First-principles data

r2SCAN gives BiSbO4 (Cmc21) a mean electron mass of 1.57 m_e.
r2SCAN predicts that CaCu5As4 (P-3m1) has a volume of 17.4 Å³/atom.
r2SCAN gives KRuO<sub>3</sub> (Pm-3m) a density of states within about 0.4 eV of the Fermi level of 0.727 states/eV per atom.
LDA gives MgFe<sub>2</sub>B<sub>2</sub> (I4/mmm) (remark: not the ground state) a net moment of 0.40 μB/atom.
optB88-vdW predicts that Hf3TaSe7Te (P3m1) (remark: doubtful: it includes the strain energy of another functional's geometry) has an energy of formation of -1.20 eV/atom.
r2SCAN gives Tl<sub>2</sub>BiO<sub>5</sub> (C2/c) a density of 9.487 g/cm³, a mean distance to the nearest neighbour of 2.191 Å, a lattice constant a of 11.54 Å, a lattice constant b of 5.796 Å, a lattice constant c of 7.805 Å and a β of the conventional cell of 110.6 °.
TASK gives Hf<sub>2</sub>SnS<sub>4</sub>Se<sub>2</sub> (P3m1) (+1.5% (0001) biaxial strain) a median energy of the optical transitions of 6.122 eV.
vdW-DF3-opt2 predicts that Ba2HfO4 (I4/mmm) has a volume of 16.7 Å³/atom.
PET-OMat-S (machine-learned potential) predicts that Mn<sub>2</sub>Ga<sub>2</sub>Si (P-3m1) (-1% (0001) biaxial strain) has an energy relative to the unstrained cell of 2.231 meV/atom and a mean in-plane stress, positive in tension of -2.496 GPa.
PBEsol gives Fe3Ru5 (P2/m) a net moment of 0.00 μB/atom.
HSE06 predicts that wurtzite magnesium telluride (P6<sub>3</sub>mc) (applied [1-100]–[11-20] shear of +1.8%) has a mean electron mass of 0.18 m_e.
PBEsol gives SnCdSSe (P2/m) (-0.8% biaxial strain in the (001) plane) an energy relative to the unstrained cell of 0.777 meV/atom and a mean in-plane stress, positive in tension of -0.610 GPa.
r2SCAN+D3(BJ) predicts that C<sub>4</sub>Br<sub>2</sub>F<sub>6</sub>Te (C2/c) has a volume of 18.3 Å³/atom.
HSE06 gives TaCo<sub>3</sub>Si<sub>5</sub> (I-4m2) a calculated band gap of 0.00 eV.
LAK predicts that rutile-type ruthenium dioxide has a volume of 10.8 Å³/atom. In experiments on it, the volume is 10.45 Å³/atom (diffraction).
PBEsol gives Sr<sub>3</sub>Mg<sub>2</sub>Ag<sub>2</sub>As<sub>4</sub> (P-3m1) a volume of 24.4 Å³/atom.